Simulation summary

crystal, space group, case, method, remark, result, measured
L10 CoNi, P4/mmm, "(110) slab, 8.6 Å film", PBEsol, -, work function φ 4.89 eV, -
Pb6S5Se, C2/m, "(100) slab, 6.4 Å film", PBE, -, surface energy γ 0.57 J/m^2, -
RuOs3, Imm2, -, PBE, -, V/N 14.1 Å³ per atom, -
CoCu, C2/m, "(100) slab, 12.3 Å film", PBE, -, mean nearest-neighbour distance 2.451 Å; extent of the slab's atomic coordinates along the surface normal 10.50 Å; minimum nearest-neighbour distance 2.381 Å, -
ordered Mg0.2Zn0.8O, Imm2, -, PBEsol, -, Hill-averaged shear modulus GH 40.65 GPa; polycrystalline Young's modulus (Hill) 111.1 GPa; Poisson's ratio νH in the Hill approximation 0.367; polycrystalline longitudinal sound velocity 6.126 km/s; polycrystalline transverse sound velocity 2.808 km/s; Debye temperature derived from elastic moduli 414.0 K, -
NbSSe, P-6m2, "Te atom occupying a Se lattice site (Te_Se), 1 in 8", PBE+D3(BJ), doubtful, electronic density of states near the Fermi level (within about 0.4 eV) 0.718 states/eV per atom, -
InSb3Te6, Cm, -, PBE+D3(BJ), -, average layer-to-layer distance 9.864 Å, -
HgTiN2, P3m1, "(11-20) surface, 6.9 Å film", LDA, -, conduction band minimum below the vacuum level 3.47 eV, -
InGa5N6, Pm, "C atom occupying a N lattice site (C_N) (site 6 of 6), 8.33% C", HSE06+D3(BJ), doubtful, net μ_spin per cell 0.001 μ_B; maximum site-projected spin moment 0.000 μ_B, -
KI, Fm-3m, -, PBEsol, -, unit cell dimension a 7.015 Å; density 3.195 g/cm³; mean nearest-neighbour distance 3.507 Å; average distance from I to its 6 nearest neighbors 3.507 Å, "a = 7.07 Å, density 3.12 g/cm³ (NaCl type)"
SnGeSiN4, P21/m, -, PBEsol, -, polycrystalline transverse sound velocity 3.466 km/s; Debye temperature derived from elastic moduli 493.1 K, -
K2NiAs2, Cmcm, -, r²SCAN, -, bulk modulus B0 24 GPa, -
Ge3Si3N8, Pm, "Al substituting for Si (site 2 of 3), 1 in 6", PBE, "doubtful: the moment doesn't fit the electron count, so bands are partly filled on this k-mesh", calculated largest spacing between adjacent energy levels near the Fermi level 3.160 eV; calculated energy gap between occupied and unoccupied states 0.000 eV, -
zinc-blende GeC, F-43m, "neutral C vacancy, 32-atom cell, C-rich", PBEsol, doubtful, E_form 2.80 eV, -
B20 NiSi, P213, -, SevenNet-l3i5 (machine-learned potential), -, ΔHf -0.44 eV atom⁻¹, NiSi (Pnma): formation enthalpy -83.9 kJ/mol (298 K)
zincblende Si0.5Ge0.5, -, "(110) slab, 4.0 Å film, hydrogen-capped", PBE, -, conduction band minimum below the vacuum level 2.86 eV, -
In2SbBi, P4mm, "neutral F interstitial, 32-atom cell", PBE+D3(BJ), -, electronic density of states near the Fermi level (within about 0.4 eV) 0.306 states/eV per atom, -
B2 FeCo, -, "(110) slab, 12.1 Å film", PBE, -, work function φ 4.83 eV, -
CaZn5O6, P3m1, "neutral Zn monovacancy (V_Zn) (site 3 of 5), 36-atom cell, from the pure elements", MACE-MPA-0+D3(BJ) (machine-learned potential), -, E_form 4.81 eV, -
ordered Mg0.25Zn0.75O, Cmc2_1, -, r²SCAN, -, hole effective mass (harmonic mean over directions) 0.830 m₀, -
BiSb3Te6, Cm, "ultrathin sheet, 1 layer", PBE+D3(BJ), -, ionization potential (IP) 5.02 eV, -
ordered Cd0.5Zn0.5Se, P3m1, "(11-20) slab, 6.3 Å film", PBE+D3(BJ), -, calculated bandgap 1.91 eV, "bulk Cd0.5Zn0.5Se (alloy, F-43m): band gap 2.1 eV (experimental value quoted from Adachi's 2009 compilation)"
TiTa2Nb2N5, C2/m, "(100) surface, 6.9 Å film", PBEsol, -, mean nearest-neighbour distance 2.064 Å; extent of the slab's atomic coordinates along the surface normal 6.233 Å; minimum nearest-neighbour distance 1.972 Å, -
MgFeB4, P6/mmm, "Mn atom occupying a Mg lattice site (Mn_Mg), 1 in 4", PBE, -, electronic density of states near the Fermi level (within about 0.4 eV) 0.443 states/eV per atom; DOS spin polarization near EF -18.88 %; net μ_spin per cell 11.63 μ_B; maximum site-projected spin moment 2.291 μ_B, -